Q: What does rev-vdW-DF2 give for tetragonal ordered CdS₀.₆Te₀.₄ [I-4m2, tetragonal] (remark: without LO-TO splitting)?
A: The maximum zone-center phonon frequency (no LO-TO splitting) is 255 cm^-1.

Task: estimate the BLYP result for Y3AlN [Pm-3m] (remark: without LO-TO splitting).
Answer: maximum zone-center phonon frequency (no LO-TO splitting) 389 cm^-1

Task: estimate the HSE06 result for trigonal BiZnCsF₆ [P312, trigonal].
Answer: bulk modulus B0 25 GPa

Q: What does LDA give for hexagonal Be [P6₃/mmc, hexagonal]?
A: The DOS within ~0.4 eV of EF is 0.064 states/eV per atom.

Q: What does HSE06+D3(BJ) give for monoclinic SOCl₂ [P2₁/m, monoclinic] (remark: doubtful)?
A: The electron effective mass is 2.32 m₀.

Q: What does HSE06 give for tetragonal TaRb₂F₄ [I4/mmm, tetragonal] (on the lattice of Rb2VF4)?
A: The calculated VBM–CBM gap is 0.00 eV.

Q: What does HSE06 give for tetragonal BaFCl [P4/nmm, tetragonal]?
A: The average volume per atom is 23.6 Å3/atom.
When it is measured, the volume is 23.56 Å³/atom (diffraction).

Q: What does HSE06 give for tetragonal NiBa₃O₄ [I4/mmm, tetragonal] (remark: without LO-TO splitting)?
A: The maximum zone-center phonon frequency (no LO-TO splitting) is 597 cm^-1.

Q: What does MS-PBEl give for orthorhombic ZrCdCu₂S₂Se₂ [Fmm2, orthorhombic]?
A: The hole effective mass mh* harmonically averaged over directions is 1.100 m₀.

Q: What does evGW0@r2SCAN give for Zn4Se2STe [Cm]?
A: The calculated VBM–CBM gap is 2.24 eV.

Q: What does r2SCAN+rVV10 give for monoclinic MoTiS₃Se [Cm, monoclinic]?
A: The DOS within ~0.2 eV of EF is 0.544 states/eV per atom.

Task: estimate the PET-OMAD-S+D3(BJ) (machine-learned potential) result for trigonal Zn₃Hg₂MgTe₆ [P3m1, trigonal] (-1.2% uniaxial strain along [0001]).
Answer: total energy per atom referenced to zero strain 0.912 meV atom⁻¹ and longitudinal stress in uniaxial tension (+) or compression (−) -0.815 GPa